With WC, we obtain for NbO [Pm-3m] (uniaxial [111] strain of -1%) a calculated E_gap of 0.0 eV. Measurements on unstrained NbO (Pm-3m) find a band gap of 0 eV (a metal, no gap).
Calculations on CaO [P63mc] with rigid-ion Morse (force field) yield an average volume per atom of 19 Å3/atom. When CaO (Fm-3m) is measured, the volume is 13.95 Å³/atom (298 K, diffraction).
Calculations on zincblende MgSe with PBEsol yield an average volume per atom of 26 Å3/atom.
Calculations on Sr2ZnAl7 [P-4m2] with PBEsol yield an average volume per atom of 21 Å3/atom.
Calculations on FePdRhGe [F-43m] with HISS (remark: doubtful: the run may have ended in a false, metastable or unconverged electronic or spin state; without LO-TO splitting) yield a highest Γ-point phonon frequency of 234 cm^-1.
With LDA+SOC, we obtain for MgHgS2 [Pmn21] an electron band mass of 0.15 m_0.
With PET-OMAD-S (machine-learned potential), we obtain for SrPb2Te3 [P-3m1] a second-order elastic constant C44 of 36.06 GPa, a Poisson's ratio (Hill) of 0.268, an isotropic aggregate V_P of 3.045 km s⁻¹, a polycrystalline transverse sound velocity of 1.715 km s⁻¹ and a Θ_D (elastic) of 174.4 K.
Calculations on AuGaO2 [R-3m] with r2SCAN+rVV10 yield a ΔH_f of -1.4 eV/atom.
Calculations on Hf2PtSSe5 [P3m1] (at 4 GPa) with HSE06 (remark: doubtful) yield a calculated minimum direct band gap of 1.488 eV.
With PBEsol, we obtain for Ni2CuSn [I4/mmm] (remark: doubtful: two programs disagree under PBEsol) a product of resistivity and electron mean free path in the ab plane of 8.575 10⁻¹⁶ Ω m².
With PBEsol, we obtain for CaTiPt2In [I-4m2] (remark: without LO-TO splitting) a highest Γ-point phonon frequency of 234 cm^-1.
Calculations on Hf2InN [P63/mmc] with PET-OMat-S (machine-learned potential) yield a lowest zone-centre optic mode frequency (negative when imaginary) of 49.00 cm^-1.
Calculations on GaTeS [Cmcm] (under 4.5 GPa pressure) with HSE06 yield a N(E) within ~0.2 eV of E_F of 0.144 states/eV per atom.
Calculations on MgCdO2 [R3m] with PBEsol+D3(BJ) (remark: without LO-TO splitting) yield a highest Γ-point phonon frequency of 578 cm^-1.
Calculations on ordered AlP0.4As0.6 [C2] with PBEsol yield an isotropic aggregate V_P of 6.462 km s⁻¹, a polycrystalline transverse sound velocity of 3.617 km s⁻¹ and a Θ_D (elastic) of 428.8 K.
With r2SCAN+D3(BJ), we obtain for ordered Ga0.5Al0.5P [R3m] (biaxially strained by +1.5% in the (0001) plane, cell otherwise fixed) a ΔE vs. the undeformed cell of 6.238 meV per atom and a mean in-plane normal stress in the tension-positive convention of 3.268 GPa.
Calculations on Ir2PdGa [P4/mmm] with r2SCAN yield a lowest zone-centre optic mode frequency (negative when imaginary) of 16.38 cm^-1.
With PET-OMat-S (machine-learned potential), we obtain for Ir2CuTa [Fm-3m] a lowest zone-centre optic mode frequency (negative when imaginary) of 145.9 cm^-1.
Calculations on Cs2MgCdAsP [I212121] with SCAN yield a calculated E_gap of 1.0 eV.
Calculations on CaCu3B [P4mm] (in the unit cell of CaPd3B) with r2SCAN (remark: without LO-TO splitting) yield a highest Γ-point phonon frequency of 444 cm^-1.
With r2SCAN, we obtain for SnPtTe4 [P2/m] an average volume per atom of 29 Å3/atom.
Calculations on In3Al4P7 [R3m] (uniaxial [1-100] strain of +2.4%) with PBEsol yield a length of lattice vector a of 4.053 Å, a lattice constant c of 68.14 Å, a density ρ of 3.495 g/cc, a mean NN distance of 2.402 Å, a minimum first-shell distance around In of 2.500 Å and a longest In bond length in the first coordination shell of 2.548 Å.
Calculations on ZnGa2SeSTe2 [P1] with PBEsol yield an electron band mass of 0.14 m_0.
Calculations on Ta5Au [P2/m] with PBEsol yield an average volume per atom of 17 Å3/atom.